We ran r2SCAN on Zr3Sn3Ta2N2 (Fmmm) and found that its formation energy is -0.16 eV atom⁻¹.
We ran HSE06 on HfNbSe2Te2 (C2/m) (remark: doubtful: it includes the strain energy of another functional's geometry) and found that its formation energy is -0.96 eV atom⁻¹.
When Sr4PBiS (I4mm) is calculated with r2SCAN, the formation energy is -1.35 eV atom⁻¹.
We ran HSE06 on Mn3As (Pm-3n) (remark: doubtful: it includes the strain energy of another functional's geometry) and found that its formation energy is 0.71 eV atom⁻¹.
When IrI3 (R-3) is calculated with r2SCAN+rVV10, the formation energy is -0.50 eV atom⁻¹.
When AgAu4PdSn2 (Pm) (Pm order with 56% unlike pairs) is calculated with PBEsol, the formation energy is -0.12 eV atom⁻¹.
We ran PBEsol on Pd2AlPb3 (Fmm2) and found that its formation energy is -0.22 eV atom⁻¹.
When V2SnO6 (C2/c) is calculated with r2SCAN, the formation energy is -2.27 eV atom⁻¹.
We ran r2SCAN on AuIn4P2 (C2/m) and found that its formation energy is -0.12 eV atom⁻¹.
Experiment gives SrHfO3 (Pnma) a formation enthalpy of -1784 kJ/mol (298 K, Kubaschewski's thermochemical tables). We ran PBEsol on tetragonal SrHfO3 (I4/mcm) and found that its formation energy is -3.51 eV atom⁻¹.
We ran RPA@r2SCAN on V4Al3 (I4/mmm) and found that its formation energy is -0.21 eV atom⁻¹.
We ran SevenNet-0 (machine-learned potential) on SrCd2F6 (C2/m) and found that its formation energy is -2.72 eV atom⁻¹.
When Al2AsSb (R3m) is calculated with LDA, the formation energy is -0.31 eV atom⁻¹.
When ScGaO3 (Pmn2_1) is calculated with LDA (remark: doubtful: it includes the strain energy of another functional's geometry), the formation energy is -2.77 eV atom⁻¹.
We ran PBEsol on Sc2RuRhCo4C2 (I4/mmm) and found that its formation energy is -0.37 eV atom⁻¹.
When Li2Sn3SiTe6 (C2/m) is calculated with HSE06 (remark: doubtful: it includes the strain energy of another functional's geometry), the formation energy is -0.36 eV atom⁻¹.
We ran HSE06 on BaLaCoRuO6 (I-4) (remark: doubtful: it includes the strain energy of another functional's geometry) and found that its formation energy is -2.24 eV atom⁻¹.
We ran SevenNet-l3i5 (machine-learned potential) on NaCuSe (P6_3/mmc) and found that its formation energy is -0.62 eV atom⁻¹.
When SnPd2Cu (P4/mmm) is calculated with HSE06, the formation energy is -0.53 eV atom⁻¹.
We ran r2SCAN+D3(BJ) on AgIrS2 (P-3m1) and found that its formation energy is -0.35 eV atom⁻¹.
When Co3Ir3Al5Ge (Cmm2) is calculated with r2SCAN, the formation energy is -0.70 eV atom⁻¹.
We ran SevenNet-l3i5 (machine-learned potential) on WNb6 (I4/mmm) and found that its formation energy is -0.02 eV atom⁻¹.
When Sb2Te2Se (Immm) is calculated with PBEsol, the formation energy is -0.11 eV atom⁻¹.
We ran PBEsol on Pd4Cd3 (R-3) and found that its formation energy is -0.37 eV atom⁻¹.